DFT results

| compound | space group | case | measured | method | remark | result |
|---|---|---|---|---|---|---|
| HFeSe2 | Pnnm | - | - | DFT (PBE) | doubtful | density of states N(E) averaged over approximately EF ± 0.2 eV 0.400 states/eV per atom; DOS spin polarization near EF -1.20 % |
| SnGe2Si3N8 | Pm | neutral N monovacancy (site 8 of 8), 28-site supercell, all Δμ = 0 relative to the elemental phases | - | MACE-MPA-0 (machine-learned potential) | - | E_f 4.44 eV |
| InSbTe3 | R3m | - | - | PBEsol+D3(BJ) | doubtful | density of states N(E) averaged over approximately EF ± 0.2 eV 0.175 states/eV per atom |
| GaAl3N3P | P3m1 | - | - | PBE+D3(BJ) | - | density of states N(E) averaged over approximately EF ± 0.4 eV 0.064 states/eV per atom |
| 2H-TaS2 | P63/mmc | sheet, 4 layers | - | WC | - | density of states N(E) averaged over approximately EF ± 0.2 eV 0.738 states/eV per atom |
| Cs2AgGaF6 | Fm-3m | - | - | CHGNet 0.3.0 (machine-learned potential) | - | volume 18.1 Å3/atom |
| β-brass (CuZn) | Pm-3m | - | a = 2.94 Å (β', B2, phase below 450 °C), density 8.32 g/cm³ (zhanghengite, calculated from X-ray cell) | DFT (PBE) | - | unit cell dimension a 2.968 Å; volumetric mass density 8.187 g/cm³; mean nearest-neighbour distance 2.571 Å; closest atom–atom distance 2.571 Å |
| Cd5S2Se2Te | I-4m2 | - | - | Stillinger-Weber (force field) | - | volume 27.6 Å3/atom |
| Ga2Al3As3Sb2 | R3m | (11-20) surface, 4.2 Å film | - | DFT (PBEsol) | - | ionization potential 5.29 eV |
| Ge11Si | P3m1 | neutral Si-on-Ge antisite (site 8 of 11), 48-atom simulation cell | - | GFN1-xTB (tight binding) | - | theoretical highest occupied to lowest unoccupied eigenvalue gap 0.000 eV |
| GaVGe2 | P3m1 | - | - | PET-OMat-S (machine-learned potential) | - | shear modulus (VRH average) 12.10 GPa; Hill Young's modulus EH 34.01 GPa; elastic modulus C11 85.64 GPa; elastic modulus C12 69.43 GPa; elastic modulus C13 29.61 GPa; elastic modulus C33 112.7 GPa |
| GaAl4P5 | I-4m2 | (100) surface plane, film thickness 3.9 Å | - | hybrid DFT (HSE06) | - | theoretical band gap 3.02 eV |
| Ta2VC3 | Immm | - | - | DFT (PBEsol) | - | unit cell dimension a 3.079 Å; lattice parameter b 4.362 Å; lattice constant c 9.212 Å; volumetric mass density 12.05 g/cm³; mean nearest-neighbour distance 2.154 Å; closest atom–atom distance 2.142 Å |
| vacancy-ordered double perovskite Cs2SnCl6 | Fm-3m | (110) surface plane, film thickness 3.7 Å | bulk Cs2SnCl6 (vacancy-ordered double perovskite, Fm-3m): band gap 3.9 eV | HSE06@PBE | - | theoretical band gap 4.54 eV |
| AlGaPAs | Pmc2_1 | (010) surface plane, film thickness 13.6 Å | - | MS2 | - | EA 4.10 eV |
| TeSe5 | C2 | - | - | r2SCAN+D3(BJ) | doubtful: it includes the strain energy of another functional's geometry | E_f 0.01 eV atom⁻¹ |
| fluorite-type CoSi2 | Fm-3m | (111) surface, 9.3 Å film | - | DFT (PBE) | - | mean nearest-neighbour distance 2.312 Å; separation of the film's two opposite outermost atomic planes 7.610 Å; closest atom–atom distance 2.292 Å |
| CeO2 | I4_1/amd | (100) surface plane, film thickness 8.5 Å | bulk CeO2 (fluorite, Fm-3m): band gap 3.25 eV (powder, diffuse reflectance) | DFT (LDA) | - | theoretical band gap 1.72 eV |
| Ga2Al4P2SbAs3 | P1 | - | - | DFT (PBEsol) | - | volume 22.8 Å3/atom |
| BN | P-6m2 | C substituting for N (site 2 of 2), 1 in every 18 substituted | undoped BN (P-6m2): optical gap 6.04 eV (deep-UV cryogenic micro-photoluminescence of the exciton) | rev-vdW-DF2 | - | theoretical widest gap in the density of states around EF 2.918 eV; theoretical highest occupied to lowest unoccupied eigenvalue gap 0.382 eV |
| Sc2GaBi3 | P-6m2 | neutral Bi monovacancy (7-fold site), 24-atom simulation cell | - | DFT (PBE) | - | density of states N(E) averaged over approximately EF ± 0.4 eV 0.598 states/eV per atom |
| MgZn | Pmmn | - | - | DFT (PBE) | - | density of states N(E) averaged over approximately EF ± 0.2 eV 0.308 states/eV per atom; average Fermi velocity 10.08 10⁵ m/s |
| PtNiGe2 | Pmn2_1 | (010) surface plane, film thickness 5.6 Å | - | DFT (r2SCAN) | - | density of states N(E) averaged over approximately EF ± 0.2 eV 0.554 states/eV per atom |
| TiSSe | P3m1 | - | - | DFT (PBE) | - | density of states N(E) averaged over approximately EF ± 0.2 eV 0.248 states/eV per atom; average Fermi velocity 3.676 10⁵ m/s |